{"formula": "rock-salt ytterbium(III) phosphide", "measured": "C44 = 62 GPa (NaCl structure, single crystal, Brillouin scattering)", "xc": "rVV10", "C33 [GPa]": 168, "C44 [GPa]": 26.1, "C66 [GPa]": 26.1}
{"formula": "elemental lead", "sg": "#225", "measured": "C44 = 14.4 GPa (single crystal, 293 K, ultrasonic)", "xc": "OFR2", "C33 [GPa]": 57.5, "C44 [GPa]": 18.9, "C66 [GPa]": 18.9}
{"formula": "rock-salt hafnium(III) nitride", "sg": "#225", "measured": "C44 = 150 GPa (rock salt)", "xc": "PBE", "C33 [GPa]": 572, "C44 [GPa]": 114, "C66 [GPa]": 114}
{"formula": "YAl2", "sg": "Fd-3m", "xc": "vdW-DF3-opt2", "C33 [GPa]": 178, "C44 [GPa]": 57.9, "C66 [GPa]": 57.9}
{"formula": "euclase (BeAlSiO4(OH))", "xc": "vdW-DF2", "C33 [GPa]": 292, "C44 [GPa]": 101, "C66 [GPa]": 72.8}
{"formula": "wurtzite ZnO", "sg": "P63mc", "measured": "C33 = 210.9 GPa (single crystal), C44 = 44.3 GPa (wurtzite), C66 = 44.3 GPa (hexagonal, class 6mm)", "xc": "revTPSS", "C33 [GPa]": 194, "C44 [GPa]": 30.8, "C66 [GPa]": 33.0}
{"formula": "chalcopyrite silver selenogallate", "measured": "C33 = 70.7 GPa (inelastic neutron scattering), C44 = 21.2 GPa (inelastic neutron scattering), C66 = 24.7 GPa (inelastic neutron scattering)", "xc": "revPBE", "C33 [GPa]": 55.8, "C44 [GPa]": 22.8, "C66 [GPa]": 24.6}
{"formula": "ZB gallium monoarsenide", "measured": "C44 = 59 GPa (zincblende)", "xc": "PBEsol", "C33 [GPa]": 109, "C44 [GPa]": 55.0, "C66 [GPa]": 55.0}
{"formula": "dipotassium magnesium dicarbonate", "sg": "#166", "xc": "AM05", "C33 [GPa]": 47.5, "C44 [GPa]": 12.2, "C66 [GPa]": 51.3}
{"formula": "perovskite KZnF3", "sg": "Pm-3m", "measured": "C44 = 38.1 GPa", "xc": "r2SCAN0", "C33 [GPa]": 152, "C44 [GPa]": 39.1, "C66 [GPa]": 39.1}
{"formula": "skutterudite CeRu4Sb12", "xc": "optB86b-vdW", "C33 [GPa]": 206, "C44 [GPa]": 46.3, "C66 [GPa]": 46.3}
{"formula": "rock-salt HfC", "sg": "Fm-3m", "measured": "C44 = 180 GPa (B1 NaCl, 298 K)", "xc": "revPBE", "C33 [GPa]": 481, "C44 [GPa]": 170, "C66 [GPa]": 170}
{"formula": "chalcopyrite zinc tin diphosphide", "sg": "#122", "xc": "HSE06+D3", "C33 [GPa]": 121, "C44 [GPa]": 58.4, "C66 [GPa]": 57.9}
{"formula": "yttrium barium cuprate", "sg": "#47", "xc": "PBEsol", "C33 [GPa]": 174, "C44 [GPa]": 55.5, "C66 [GPa]": 90.4}
{"formula": "Ti5Si3", "sg": "P63/mcm", "measured": "C33 = 268 GPa (hexagonal Ti5Si3, 298 K), C44 = 93 GPa (hexagonal Ti5Si3, 298 K), C66 = 89.3 GPa (single crystal, rectangular parallelepiped resonance)", "xc": "revPBE", "C33 [GPa]": 259, "C44 [GPa]": 90.3, "C66 [GPa]": 82.9}
{"formula": "O'3-NaNiO2", "sg": "C2/m", "xc": "PBE+U", "C33 [GPa]": 177, "C44 [GPa]": 56.9, "C66 [GPa]": 73.4}
{"formula": "cadmium monoantimonide", "sg": "#61", "xc": "RPBE", "C33 [GPa]": 55.4, "C44 [GPa]": 13.0, "C66 [GPa]": 17.1}
{"formula": "hexagonal zinc monosulfide", "measured": "C33 = 140.8 GPa, C44 = 28.6 GPa, C66 = 32.4 GPa", "xc": "r2SCAN0", "C33 [GPa]": 154, "C44 [GPa]": 30.2, "C66 [GPa]": 34.8}
{"formula": "uvarovite (Ca3Cr2Si3O12)", "measured": "C44 = 84 GPa (uvarovite, garnet, single crystal, 298 K)", "xc": "revPBE+D3", "C33 [GPa]": 286, "C44 [GPa]": 78.8, "C66 [GPa]": 78.8}
{"formula": "Th3P4-type La3S4", "xc": "vdW-DF-cx", "C33 [GPa]": 138, "C44 [GPa]": 36.3, "C66 [GPa]": 36.3}
{"formula": "skutterudite rhodium triarsenide", "xc": "r2SCAN+rVV10", "C33 [GPa]": 256, "C44 [GPa]": 80.6, "C66 [GPa]": 80.6}
{"formula": "rock-salt chromium(III) nitride", "sg": "#225", "xc": "B3LYP", "C33 [GPa]": 568, "C44 [GPa]": 173, "C66 [GPa]": 173}
{"formula": "AlB2-type zirconium boride", "measured": "C33 = 436.1 GPa (single crystal, 300 K), C44 = 248 GPa (hexagonal), C66 = 255.4 GPa (single crystal, 300 K, rectangular parallelepiped resonance)", "xc": "r2SCAN+rVV10", "C33 [GPa]": 446, "C44 [GPa]": 260, "C66 [GPa]": 264}
{"formula": "fluorite-type AuGa2", "xc": "HSE06+D3", "C33 [GPa]": 123, "C44 [GPa]": 37.6, "C66 [GPa]": 37.6}